First-principles data

* CuSbF₂Br₂ in Pmn2₁, no. 31: HSEsol theoretical electronic band gap 2.0 eV
* Gd₂Re₃Os in P6₃/mmc, no. 194: PBE+U magnetization M 2.3 μB per atom
* SrZnHf₂O₆ in P4/mmm, no. 123: MACE-MPA-0 (machine-learned potential) cell volume per atom 14 Å^3/atom
* Ti₂P₂As₃I₃ in Cm, no. 8: rVV10 DOS near E_F (about ±0.2 eV) 0.416 states/eV per atom
* 2H-SiC, biaxially strained by +0.5% in the (0001) plane: Tersoff (force field) cell volume per atom 10 Å^3/atom [lab value: unstrained SiC (P63mc): volume 10.34 Å³/atom (diffraction)]
* RbFeRhF₆ in Imma, no. 74: PBE+U ΔH_f -2.4 eV atom⁻¹
* Fe₉PtPd₂ in P4/mmm, no. 123, biaxially strained by -0.5% in the (001) plane: DFT-PBEsol DOS near E_F (about ±0.4 eV) 1.151 states/eV per atom, spin polarization near E_F -44.84 %, maximum local spin moment 2.676 μ_B, total energy per atom referenced to zero strain 0.183 meV per atom, mean biaxial stress (tension positive) -0.387 GPa
* W₂Ag in Fmmm, no. 69: PET-OMAD-S (machine-learned potential) (remark: without LO-TO splitting) highest phonon wavenumber at q = 0 (without LO–TO splitting) 182 cm-1
* FeCo2Ni2 in I4/mmm: DFT-PBE magnetization M 1.4 μB per atom
* Sn₃S₂Se₄, atomically thin sheet: DFT-PBEsol theoretical electronic band gap 0.8 eV
* Ti₂NbTa₂C₅ in C2/m, no. 12, biaxially strained by +0.75% in the (100) plane: SevenNet-0 (machine-learned potential) cell volume per atom 11 Å^3/atom
* PbBi₂ZrO₆ in R3, no. 146, ordered, space group R3, 20% unlike pairs: DFT (LDA) ΔH_f -2.1 eV atom⁻¹
* 1T-PtSe₂, biaxially strained by -3% in the (0001) plane: PBE+D3(BJ) lowest Γ-point phonon frequency excluding acoustic modes (imaginary reported as negative) 166.4 cm-1
* Cs₂Zn₃N₂S in P6/mmm, no. 191: DFT (LDA) ΔH_f -0.2 eV atom⁻¹
* Li₂MgSn in Fm3̄m, no. 225: DFT-PBE ΔH_f -0.3 eV atom⁻¹
* Ta2O5 in Pmmn: DFT-PBEsol theoretical lowest direct bandgap 2.824 eV [lab value: Ta2O5 (Amm2): band gap 4.0 eV (powder, diffuse reflectance)]